Q: What does r2SCAN meta-GGA give for Sc7ZrNiCuGe6 [P-1]?
A: The modulus of elasticity in shear is 59 GPa and the Young's modulus (Y) is 149 GPa.

Task: estimate the DFT (PBEsol) result for LaZnSnO [P4/nmm].
Answer: cell volume per atom 21.1 Å3/atom

Task: estimate the r2SCAN meta-GGA result for MgZn5Ti12O30 [Pm].
Answer: density 4.25 g/cm³, formation energy ΔEcp relative to the most competing phases 17 meV atom⁻¹ and E_coh per atom 6.09 eV per atom

Task: estimate the derived from HSE06, and from a hydrogen-like model (on r2SCAN's band mass), and from the study of a defect (r2SCAN, against HSE06's band edges) result for substitutional Cl on the S site in Cd4SeS3 [I-42m].
Answer: ionized donor formation energy with the Fermi level at the conduction band minimum 0.65 eV

Q: What does DFT (PBEsol) give for Ta2WAgP2S2 [P-6m2]?
A: The ΔEf is -0.79 eV per atom.

Q: What does r2SCAN meta-GGA give for Zn3Si7P6 [I-43m]?
A: The ΔEf is 0.26 eV per atom.

Task: estimate the r2SCAN meta-GGA result for the (031) surface of Nb3N [Pnma].
Answer: WF 4.09 eV

Task: estimate the r2SCAN+rVV10 result for TlGaF6 [R-3].
Answer: density 6.29 g/cm³, formation energy ΔEcp relative to the most competing phases 26 meV atom⁻¹ and E_coh per atom 3.82 eV per atom

Task: estimate the r2SCAN meta-GGA result for Ba2Sc2(B2O5)(BO3)2 [P-1].
Answer: magnetic moment 0.00 Bohr magnetons per atom

Task: estimate the r2SCAN meta-GGA result for Li2LaCoH8 [P-3m1].
Answer: density 3.53 g/cm³, formation energy ΔEcp relative to the most competing phases -13 meV atom⁻¹ and E_coh per atom 3.02 eV per atom

Q: What does DFT (PBEsol) give for CsPt5SnTe2 [Cmmm]?
A: The magnetic moment is 0.00 Bohr magnetons per atom.

Q: What does r2SCAN meta-GGA give for HfZr7Si10Se2 [Amm2]?
A: The computed bandgap energy is 0.00 eV.

Task: estimate the HSE06 hybrid DFT result for Sn3BN3 [P63/m].
Answer: computed Eg (direct) 0.89 eV

Task: estimate the r2SCAN meta-GGA result for Li8Th3HfTe12 [C2].
Answer: magnetic moment 0.00 Bohr magnetons per atom

Task: estimate the r2SCAN meta-GGA result for ThMnCo4 [F-43m].
Answer: computed bandgap energy 0.00 eV

Experiment gives ZnGeN2 (Pna21) a volume of 11.40 Å³/atom (diffraction).
Task: estimate the HSE06 hybrid DFT result for zinc germanium nitride [P3m1].
Answer: cell volume per atom 10.2 Å3/atom